compound & space group & case & theory & remark & result & experimental value \\
\hline
InGaAsSb & R3m & - & DFT (r2SCAN) & doubtful: two programs disagree under PBEsol; metallic, and in good metals electrons carry most of the heat; the lattice part leaves out scattering by electrons, so may be too high & mean lattice thermal conductivity at 300 K 10.28 W/(m K); lattice thermal conductivity across the c axis at 300 K 10.51 W/(m K); lattice thermal conductivity along the c axis at 300 K 9.817 W/(m K); mean lattice thermal conductivity at 300 K with a single isotope of each element 10.35 W/(m K) & - \\
Si2N2O & Cmc21 & -3% biaxial strain in the (010) plane & PET-OMAD-S (machine-learned potential) & - & mean lattice thermal conductivity at 300 K 62.35 W/(m K); mean lattice thermal conductivity at 300 K with a single isotope of each element 63.17 W/(m K) & - \\
Ga2AlN3 & P31m & - & PET-OMat-S (machine-learned potential) & - & mean lattice thermal conductivity at 300 K 104.8 W/(m K); lattice thermal conductivity across the c axis at 300 K 107.5 W/(m K); lattice thermal conductivity along the c axis at 300 K 99.38 W/(m K); mean lattice thermal conductivity at 300 K with a single isotope of each element 111.1 W/(m K) & - \\
LaNaTe$_2$ & R$\bar{3}$m & - & DFT (r2SCAN) & - & mean lattice thermal conductivity at 300 K 1.877 W/(m K); lattice thermal conductivity across the c axis at 300 K 2.362 W/(m K); lattice thermal conductivity along the c axis at 300 K 0.907 W/(m K); mean lattice thermal conductivity at 300 K with a single isotope of each element 1.897 W/(m K) & - \\
Mg4CdZnO6 & P-3m1 & -2.4% uniaxial strain along [0001] & DFT (r2SCAN) & - & mean lattice thermal conductivity at 300 K 10.79 W/(m K); lattice thermal conductivity across the c axis at 300 K 12.36 W/(m K); mean lattice thermal conductivity at 300 K with a single isotope of each element 11.15 W/(m K) & - \\
ordered Mg$_{0.5}$Zn$_{0.5}$O & Cmmm & - & DFT (r2SCAN) & - & mean lattice thermal conductivity at 300 K 27.75 W/(m K); mean lattice thermal conductivity at 300 K with a single isotope of each element 29.46 W/(m K) & - \\
MgCd$_5$Se$_4$Te$_2$ & P3m1 & - & PET-OMat-S (machine-learned potential) & - & mean lattice thermal conductivity at 300 K 2.720 W/(m K); lattice thermal conductivity across the c axis at 300 K 2.984 W/(m K); lattice thermal conductivity along the c axis at 300 K 2.191 W/(m K); mean lattice thermal conductivity at 300 K with a single isotope of each element 2.764 W/(m K) & - \\
InPtTiLi & F$\bar{4}$3m & - & DFT (r2SCAN) & - & mean lattice thermal conductivity at 300 K 7.788 W/(m K); mean lattice thermal conductivity at 300 K with a single isotope of each element 7.859 W/(m K) & - \\
zinc metasilicate ilmenite & - & - & PET-MAD-S 1.6 (machine-learned potential) & - & mean lattice thermal conductivity at 300 K 11.55 W/(m K); lattice thermal conductivity across the c axis at 300 K 12.61 W/(m K); lattice thermal conductivity along the c axis at 300 K 9.424 W/(m K); mean lattice thermal conductivity at 300 K with a single isotope of each element 11.86 W/(m K) & - \\
ZnBeSeTe & P3m1 & at p = 0.5 GPa & PET-OMat-S (machine-learned potential) & - & mean lattice thermal conductivity at 300 K 17.68 W/(m K); lattice thermal conductivity across the c axis at 300 K 19.34 W/(m K); lattice thermal conductivity along the c axis at 300 K 14.37 W/(m K); mean lattice thermal conductivity at 300 K with a single isotope of each element 19.13 W/(m K) & - \\
ZnCdSe2 & P3m1 & 2 + 2 superlattice & DFT (r2SCAN) & - & mean lattice thermal conductivity at 300 K 4.837 W/(m K); lattice thermal conductivity across the c axis at 300 K 5.200 W/(m K); lattice thermal conductivity along the c axis at 300 K 4.112 W/(m K); mean lattice thermal conductivity at 300 K with a single isotope of each element 4.967 W/(m K) & - \\
α-tin & - & - & DFT-PBEsol & - & mean lattice thermal conductivity at 300 K 18.95 W/(m K); mean lattice thermal conductivity at 300 K with a single isotope of each element 19.90 W/(m K) & Sn (I41/amd): thermal conductivity 0.666 W/(cm K) (300 K, high-purity) \\
CuPt-ordered GaSb$_{0.5}$As$_{0.5}$ & R3m & (1,1) superlattice & DFT (r2SCAN) & - & mean lattice thermal conductivity at 300 K 23.61 W/(m K); lattice thermal conductivity across the c axis at 300 K 24.60 W/(m K); lattice thermal conductivity along the c axis at 300 K 21.63 W/(m K); mean lattice thermal conductivity at 300 K with a single isotope of each element 24.16 W/(m K) & - \\
MgO2 & Pa-3 & - & PET-OMat-S (machine-learned potential) & - & mean lattice thermal conductivity at 300 K 28.52 W/(m K); mean lattice thermal conductivity at 300 K with a single isotope of each element 29.77 W/(m K) & - \\
Sn$_3$As$_4$ & P$\bar{4}$3m & - & PET-OMAD-S (machine-learned potential) & - & mean lattice thermal conductivity at 300 K 5.324 W/(m K); mean lattice thermal conductivity at 300 K with a single isotope of each element 5.522 W/(m K) & - \\
Ga$_8$AsN$_7$ & P3m1 & - & PET-OMat-S (machine-learned potential) & - & mean lattice thermal conductivity at 300 K 38.60 W/(m K); lattice thermal conductivity across the c axis at 300 K 37.44 W/(m K); lattice thermal conductivity along the c axis at 300 K 40.92 W/(m K); mean lattice thermal conductivity at 300 K with a single isotope of each element 40.85 W/(m K) & - \\
ordered Al$_{0.5}$Ga$_{0.5}$Sb & P3m1 & (3,3) superlattice & PET-MAD-S 1.6 (machine-learned potential) & - & mean lattice thermal conductivity at 300 K 32.35 W/(m K); lattice thermal conductivity across the c axis at 300 K 34.63 W/(m K); lattice thermal conductivity along the c axis at 300 K 27.80 W/(m K); mean lattice thermal conductivity at 300 K with a single isotope of each element 32.94 W/(m K) & - \\
hafnium germanate (HfGeO$_4$) & I4$_1$/a & - & PET-OMat-S+D3(BJ) (machine-learned potential) & - & mean lattice thermal conductivity at 300 K 10.54 W/(m K); lattice thermal conductivity across the c axis at 300 K 11.88 W/(m K); lattice thermal conductivity along the c axis at 300 K 7.838 W/(m K); mean lattice thermal conductivity at 300 K with a single isotope of each element 10.64 W/(m K) & - \\
ordered Mg$_{0.75}$Zn$_{0.25}$O & Pmm2 & at p = 8 GPa & PET-OMat-S (machine-learned potential) & - & mean lattice thermal conductivity at 300 K 31.28 W/(m K); mean lattice thermal conductivity at 300 K with a single isotope of each element 32.64 W/(m K) & - \\
2H-WS2 & P63/mmc & -1% biaxial strain in the (0001) plane & PET-OMAD-S+D3(BJ) (machine-learned potential) & - & mean lattice thermal conductivity at 300 K 131.3 W/(m K); lattice thermal conductivity across the c axis at 300 K 193.1 W/(m K); lattice thermal conductivity along the c axis at 300 K 7.545 W/(m K); mean lattice thermal conductivity at 300 K with a single isotope of each element 171.9 W/(m K) & unstrained WS2 (P63/mmc): thermal conductivity 53 W/(m K) (bilayer), thermal conductivity 124 W/(m K) (in the basal plane, 295 K), thermal conductivity 2.9 W/(m K) (along c, 295 K, frequency-domain thermoreflectance) \\
GeSi2 & I41/amd & +2% uniaxial strain along [100] & PET-OMat-S (machine-learned potential) & - & mean lattice thermal conductivity at 300 K 58.53 W/(m K); lattice thermal conductivity across the c axis at 300 K 68.48 W/(m K); lattice thermal conductivity along the c axis at 300 K 38.62 W/(m K); mean lattice thermal conductivity at 300 K with a single isotope of each element 67.66 W/(m K) & - \\
ordered Cd$_{0.5}$Hg$_{0.5}$Se & Pmn2$_1$ & - & PET-OMat-S (machine-learned potential) & - & mean lattice thermal conductivity at 300 K 1.410 W/(m K); mean lattice thermal conductivity at 300 K with a single isotope of each element 1.415 W/(m K) & - \\
AgTlSSe & I212121 & - & DFT-PBEsol & doubtful & mean lattice thermal conductivity at 300 K 1.497 W/(m K); mean lattice thermal conductivity at 300 K with a single isotope of each element 1.501 W/(m K) & - \\
AlMgIrTi & F$\bar{4}$3m & - & PET-OMat-S (machine-learned potential) & - & mean lattice thermal conductivity at 300 K 8.843 W/(m K); mean lattice thermal conductivity at 300 K with a single isotope of each element 8.955 W/(m K) & - \\
lanthanum oxyselenide (La$_2$O$_2$Se) & P$\bar{3}$m1 & at p = 1 GPa & PET-OMat-S (machine-learned potential) & - & mean lattice thermal conductivity at 300 K 8.268 W/(m K); lattice thermal conductivity across the c axis at 300 K 8.882 W/(m K); lattice thermal conductivity along the c axis at 300 K 7.041 W/(m K); mean lattice thermal conductivity at 300 K with a single isotope of each element 8.410 W/(m K) & - \\
ordered SnS$_{1.75}$Se$_{0.25}$ & R3m & at p = 6 GPa & PET-OMat-S (machine-learned potential) & - & mean lattice thermal conductivity at 300 K 7.692 W/(m K); lattice thermal conductivity across the c axis at 300 K 7.415 W/(m K); lattice thermal conductivity along the c axis at 300 K 8.247 W/(m K); mean lattice thermal conductivity at 300 K with a single isotope of each element 7.879 W/(m K) & - \\
diamond-cubic germanium & - & - & DFT (r2SCAN) & - & mean lattice thermal conductivity at 300 K 61.42 W/(m K); mean lattice thermal conductivity at 300 K with a single isotope of each element 69.65 W/(m K) & thermal conductivity 58.6 W/(m K) (diamond) \\
CuAu-ordered GaAs$_{0.5}$P$_{0.5}$ & P$\bar{4}$m2 & (1,1) superlattice & DFT (r2SCAN) & - & mean lattice thermal conductivity at 300 K 45.35 W/(m K); lattice thermal conductivity across the c axis at 300 K 47.12 W/(m K); lattice thermal conductivity along the c axis at 300 K 41.81 W/(m K); mean lattice thermal conductivity at 300 K with a single isotope of each element 46.68 W/(m K) & GaAs0.5P0.5 (alloy, F-43m): thermal conductivity 0.14 W/(cm K) (polycrystal, 273 K, Te-, Se- or Si-doped, n = 2-4e18 cm-3) \\
tetragonal zircon bismuth vanadate & - & - & DFT-PBEsol & - & mean lattice thermal conductivity at 300 K 2.500 W/(m K); lattice thermal conductivity across the c axis at 300 K 2.145 W/(m K); lattice thermal conductivity along the c axis at 300 K 3.209 W/(m K); mean lattice thermal conductivity at 300 K with a single isotope of each element 2.501 W/(m K) & BiVO4 (C2/c): thermal conductivity 1.74 W/(m K) (polycrystal, 96% dense, 295 K, laser flash diffusivity with DSC heat capacity) \\
1T-hafnium disulfide & P$\bar{3}$m1 & - & rev-vdW-DF2 & - & mean lattice thermal conductivity at 300 K 12.42 W/(m K); lattice thermal conductivity across the c axis at 300 K 17.01 W/(m K); mean lattice thermal conductivity at 300 K with a single isotope of each element 12.51 W/(m K) & - \\
zinc-blende indium nitride & - & - & DFT (r2SCAN) & - & mean lattice thermal conductivity at 300 K 117.8 W/(m K); mean lattice thermal conductivity at 300 K with a single isotope of each element 119.4 W/(m K) & InN (wurtzite, P63mc): thermal conductivity 1 W/(cm K) (300 K) \\
ordered ZnTe$_{0.5}$S$_{0.5}$ & Pmc2$_1$ & - & PET-OMat-S (machine-learned potential) & - & mean lattice thermal conductivity at 300 K 9.778 W/(m K); mean lattice thermal conductivity at 300 K with a single isotope of each element 10.21 W/(m K) & - \\